InAsTe₃ in P2₁/m, #11 by optB86b-vdW → formation energy -0.13 eV per atom
Dy2Mn3Si5 in P4/mnc by DFT (r2SCAN) → bulk modulus 108 GPa
SnSc₃C(100) slab in Pm3̄m, #221 by DFT (r2SCAN) → surface energy 1.37 J/m²
Ir₅FeSc₂B₂ in P4/mbm, #127 by DFT (r2SCAN) → density 14.11 g/cm³, energy above competing phases -40 meV/atom, cohesive energy 6.89 eV/atom, states at Fermi level 0.24 per eV per atom
ZnLa₂O₄ in Pnma, #62 by G0W0 from r²SCAN, before the exciton → theoretical band gap by G0W0, before the exciton 4.79 eV
Mg₃CaSi₄O₁₂ in C2, #5 by DFT (r2SCAN) → volume 10.8 Å³ per atom
γ-Sr₂GeSe₄ by evGW0 from r²SCAN → least direct gap by evGW0 3.59 eV [lab value: band gap 2.0 eV (optical)]
ordered Cd₀.₂₅Zn₀.₇₅O in Pmn2₁, #31 by hybrid DFT (HSE06) → theoretical band gap 1.99 eV [lab value: Cd0.25Zn0.75O (alloy, P63mc): band gap 2.46 eV (film, near-band-edge luminescence)]
cubic perovskite FeSrO₃(100) slab by DFT (r2SCAN) → adsorption energy of whole NH3 in r2SCAN -0.93 eV
GaZn₂CuTe₄ in I4̄2m, #121, Pd-for-Ga substitution (PdGa) by r²SCAN, against HSE06's band edges → defect's acceptor level, above the valence-band top 0.60 eV, defect's deepest level, from the nearer band edge 0.60 eV
Sc₃Te₂S in C2/m, #12 by r²SCAN+rVV10 → formation energy -1.58 eV per atom
Tl₄SiS₄ in Cc, #9 by DFT (r2SCAN) → shear modulus 7 GPa, Young's modulus 18 GPa